Calculated properties

DFT (PBEsol) gives Ga2Al6SiN7 (space group Pm, #6) (far pair) (remark: doubtful: the moment doesn't fit the electron count, so bands are partly filled on this k-mesh) a computed gap between the highest occupied and lowest unoccupied levels of 0.000 eV.
PBE+D3(BJ) gives a Se dopant on an I site (2-fold site) in a sheet of tellurium monoiodide (TeI) (1 in 16) a work function of 5.32 eV.
DFT (PBE) predicts that the (100) WMo5 surface (space group P2/m, #10) (5.4 Å film) (remark: doubtful: it includes the strain energy of another functional's geometry) has a surface energy per unit area of 3.18 J/m^2.
DFT (PBE) gives a sheet of 3R-WS2 (space group R3m) (5 layers) a computed bandgap energy of 0.99 eV. As measured, WS2 (R3m) has an optical gap of 2.02 eV (film, 1 layer, photoluminescence band centre).
vdW-DF2 predicts that a Bi dopant on a W site in NbW2MoSe8 (space group P-6m2, #187) (25% Bi) has a mean density of states in a window of roughly ±0.4 eV centred on EF of 0.312 states/eV per atom.
DFT (PBEsol) predicts that Al substituting for Ge in Ge3Si3N8 (space group P-6) (8.33% Al) has a cell length a of 7.851 Å, a c-axis lattice parameter of 2.991 Å, an average distance from the dopant site to its 4 nearest neighbors of 1.844 Å and a relative change in volume per atom of 0.167 %.
rev-vdW-DF2 predicts that a neutral Mo-site vacancy (site 3 of 3) in ordered W0.25Mo0.75S0.25Te1.75 (space group P3m1, #156) (36-atom cell) has an average outward displacement of the defect's nearest neighbors of -0.082 Å and a maximum atomic displacement in the host lattice of 0.103 Å.
DFT (r2SCAN) predicts that the (11-20) surface of LaCoO3 (space group R-3c) (10.8 Å film) has an ionization potential (IP) of 5.24 eV.
DFT (PBE) gives the (100) surface of TiSiO4 (space group Cmmm) (9.4 Å film) a CBM depth below vacuum of 6.76 eV.
DFT (PBE) predicts that the (11-20) surface of LaYO3 (space group P3m1) (3.8 Å film) (remark: doubtful: it includes the strain energy of another functional's geometry) has a surface energy per unit area of 0.89 J/m^2.
DFT (PBE) predicts that the (11-20) B2AlAsSb2 surface (space group P3m1, #156) (3.8 Å film) has a CBM depth below vacuum of 4.04 eV.
DFT-LDA gives PbGeSi6C6Sn2 (space group Pm, #6) an average volume per atom of 14.3 A^3/atom.
PBE+D3(BJ) predicts that NiClI (space group R3m, #160) has a largest on-site spin moment of 1.354 μ_B, a G_VRH of 14.86 GPa, a Young's modulus (Voigt–Reuss–Hill average) of 37.74 GPa, an elastic stiffness c11 of 79.55 GPa, an elastic stiffness c12 of 23.55 GPa and an elastic stiffness c13 of 9.80 GPa.
DFT (PBEsol) gives the (11-20) ordered Ga0.5Al0.5P0.5Sb0.5 surface (space group R3m, #160) (8.3 Å film) a CBM depth below vacuum of 4.17 eV.
DFT (PBEsol) predicts that the (11-20) TaSi2C3 surface (space group P3m1, #156) (9.5 Å film) has an average nearest-neighbor distance of 1.878 Å, a geometric slab thickness excluding atomic radii of 8.187 Å and a minimum nearest-neighbour distance of 1.782 Å.
DFT-LDA gives a 2D form of lithium hydroxide (LiOH) (space group P4/nmm, #129) (1 layer) an E_f of -1.75 eV atom⁻¹.